DFT results

Experiment gives NaO6ScSe2 (Pnma) a volume of 14.24 Å³/atom (298 K, diffraction). Within PBE0, orthorhombic NaO6ScSe2 (No. 62) is found to have a mean atomic volume of 14.5 Å^3/atom.
Measurements on CO3Sr (Pnma) find a volume of 12.84 Å³/atom (diffraction). strontianite (CO3Sr) (No. 62) was studied in r2SCAN, at 300 K with vibrations, where its mean atomic volume equals 13.2 Å^3/atom.